Formula  Space group  System  experiment  Method  Average volume per atom [Å³/atom]
Rb4PF  P-6m2  -  -  PET-MAD-S 1.6 (machine-learned potential)  33.3
AlGaN2  #8  Cm chemical order, 44% hetero-pairs  -  PBEsol  10.9
ZrSnSr2S2O4  #87  -  -  MACE-MPA-0 (machine-learned potential)  17.1
AlGaIn2O6  #187  -  -  PBE+D3  11.6
In2GeSiO7  Cm  -  -  PBEsol  12.4
Ti6CN5  #12  +3% (001) biaxial strain  -  GFN1-xTB (tight binding)  9.6
AlGaIn2S6  #146  -  -  PBE  20.3
cotunnite HfO2  Pnma  at 1.5 GPa  HfO2 (P21/c) at ambient pressure: volume = 11.53 Å³/atom (diffraction)  PET-OMAD-S (machine-learned potential)  9.7